Computed values

Compound & Symmetry & Case & expt. & Method & Remark & Volume per atom [Å³ per atom] \\
\hline
orthorhombic RuCoIrPtSi$_8$ & #25 & - & - & r2SCAN & - & 14.5 \\
Pd2Co2GeSi & P-6m2 & - & - & LDA & not the ground state & 12.3 \\
tetragonal BeS (beryllium sulfide) & #136 & - & - & PET-MAD-S 1.6 (machine-learned potential) & - & 15.0 \\
ZrI4 & P2/c & - & - & optB88-vdW & - & 41.9 \\
cubic perovskite CaNbO$_3$ & #221 & - & - & PBE & - & 13.0 \\
cubic Ti$_4$Co$_7$Ge$_6$ & #229 & at 6 GPa & - & MACE-MPA-0 (machine-learned potential) & - & 12.8 \\
monoclinic TaNbO$_5$ & #11 & +2.4% biaxial strain in the (001) plane & - & SevenNet-l3i5 (machine-learned potential) & - & 14.7 \\
rhombohedral BaNi$_2$As$_2$O$_8$ & #148 & - & volume = 12.82 Å³/atom (diffraction) & CHGNet 0.3.0 (machine-learned potential) & - & 13.6 \\